r2SCAN+D3(BJ) gives Nb3Se2 (space group I4/mmm) (+1% biaxial strain in the (001) plane) a lattice constant a of 3.427 Å, a lattice constant c of 16.58 Å, a density of 7.447 g/cm³, a mean distance to the nearest neighbour of 2.706 Å, a shortest distance from Se to its first shell of neighbours of 2.695 Å and a longest distance from Se to its first shell of neighbours of 2.752 Å.

As measured, VO2 (P21/c) has a volume of 9.84 Å³/atom (diffraction). PBEsol predicts that vanadium(IV) oxide (space group #63) has a volume of 11.5 Å³ per atom.

HSE06 gives NbTi2Si2C5 (space group #156) a density of states within about 0.2 eV of the Fermi level of 0.294 states/eV per atom.

PBEsol+DMFT gives Mg3NbAu4 (space group #123) (under biaxial strain of -1% in the (001) plane) a largest lasting moment of a d shell in the paramagnet of 0.173 μB, a largest instantaneous moment of a d shell of 1.797 μB and a mass enhancement of the quasiparticles of 1.089.

r2SCAN predicts that MgAg2GeTe4 (space group #121) has an energy of formation of -0.32 eV per atom.

MACE-MPA-0 (machine-learned potential) predicts that EuPtAl2 (space group #160) has a volume of 22.2 Å³ per atom.

LDA gives CoCuAgAl3 (space group #139) a density of states within about 0.4 eV of the Fermi level of 0.380 states/eV per atom.

HSE06 gives Pd3Ag2Cu2 (space group #12) an energy of formation of -0.14 eV per atom.

WC predicts that ordered Mg0.5Hg0.5SnAs2 (space group #82) has a lowest optical phonon at the zone centre (negative if imaginary) of 35.05 cm⁻¹.

PET-OMat-S (machine-learned potential) predicts that ZrNb3Fe (space group #160) has an energy of formation of 0.10 eV per atom.

rev-vdW-DF2 gives ScSeCl (space group #59) a volume of 24.6 Å³ per atom.

r2SCAN gives Ca2Ni3CuGaSi (space group P3m1) an energy of formation of -0.41 eV per atom.